First-principles data

At the HSE level, YNi4Sn6 (space group I-42m, tetragonal) shows a computed band gap of 0.0 eV.
According to r²SCAN, MgBePb2As4 (space group I-4, tetragonal) (remark: doubtful: the gap is so narrow that the bands may be crossed or inverted) has a computed band gap of 0.1 eV.
According to HSE, MgYPd(001) (space group Pnma, orthorhombic) (4.3 Å film) has a computed band gap of 0.0 eV.
According to HSE, Au2Zn3(100) (space group Fdd2, orthorhombic) (4.6 Å film) has a computed band gap of 0.0 eV.
According to HSE, GaAlAsSb(010) (space group Pmm2, orthorhombic) (14.6 Å film) has a computed band gap of 1.0 eV.
According to optB88-vdW, Rh5AgIn4 (space group P4/mmm) has a computed band gap of 0.0 eV.
According to HSE, K2SBr5Cl (space group I4mm) has a computed band gap of 2.3 eV.
At the HSE level, Pd8Au2Te(110) (space group C2/m, monoclinic) (7.8 Å film) shows a computed band gap of 0.0 eV.
At the r2SCAN+D3(BJ) level, InSbSeTe2 (space group Cm) shows a computed band gap of 0.4 eV.
At the HSE level, Ca5S4Se(010) (space group C2/m, monoclinic) (8.0 Å film) shows a computed band gap of 3.2 eV.
According to HISS+SOC, a (110) film of Au4Si (about 8 Å thick, with Cu for the outermost Au) has a computed band gap of 0.2 eV.
At the HISS+SOC level, the (110) surface of Ba2Se3 (space group I41md) (8.6 Å film) shows a computed band gap of 2.8 eV.
According to r²SCAN, NbRhNi2(001) (space group Pmmn, orthorhombic) (9.2 Å film) has a computed band gap of 0.0 eV.
At the r²SCAN level, a (001) film of LaAlGe2 (about 7 Å thick (on the ordered crystal's own axes), with Cu for the outermost Al) shows a computed band gap of 0.0 eV.
At the r²SCAN level, Cu2HgGeS2Se2 (space group Fmm2, orthorhombic) shows a computed band gap of 0.2 eV.
At the HSE level, TaReSi(10-10) (space group P-62m, hexagonal) (17.8 Å film) shows a computed band gap of 0.0 eV. Measurements on bulk TaReSi (Ima2) find a band gap of 0 eV (a metal, no gap).
At the LDA+SOC level, VMo (space group Fd-3m, cubic) shows a computed band gap of 0.0 eV.
According to GGA-PBEsol, InAl3As2P2 (space group Pmm2, orthorhombic) has a computed band gap of 1.1 eV.
According to HSE, SrPtIn (space group P213) has a computed band gap of 0.0 eV.
At the HSE level, Ba2SeTe(010) (space group Pmmn, orthorhombic) (6.8 Å film) shows a computed band gap of 2.6 eV.
At the HISS level, a 2D slab of Ti2PSe2 (space group R-3m, rhombohedral) (1 layer) shows a computed band gap of 0.0 eV.
At the HSE level, Y2VIr2Rh (space group C2/m) shows a computed band gap of 0.0 eV.
At the HISS level, a (11-20)-oriented film of MgTi3O6 (about 8 Å thick (on the ordered crystal's own axes)) shows a computed band gap of 1.0 eV.
According to r²SCAN, Pb6Sn6S8Te3Se (space group Cm) (remark: doubtful: the gap is so narrow that the bands may be crossed or inverted) has a computed band gap of 0.1 eV.
According to HISS, the (11-20) surface of AlSnS2 (space group R-3m) (6.9 Å film) has a computed band gap of 0.0 eV.
According to HISS, a (110)-oriented film of PdAuIn2 (about 12 Å thick, with Ag for the outermost In) has a computed band gap of 0.0 eV.
According to HSE, KLiNb2O6 (space group R3, rhombohedral) has a computed band gap of 5.6 eV.
At the HSE level, the (11-20) surface of SrVZnF6 (space group P312) (5.4 Å film) shows a computed band gap of 2.7 eV.
According to DFT-LDA, NaCl-type neptunium arsenide(001) (8.6 Å film) has a computed band gap of 0.0 eV.
At the DFT-LDA level, Ti3In(100) (space group I4/mmm, tetragonal) (8.0 Å film) shows a computed band gap of 0.0 eV.
According to HISS, TaNb5In2 (space group I4/mmm, tetragonal) has a computed band gap of 0.0 eV.
At the HSE12 level, Ta3W4 (space group I4/mmm, tetragonal) shows a computed band gap of 0.0 eV.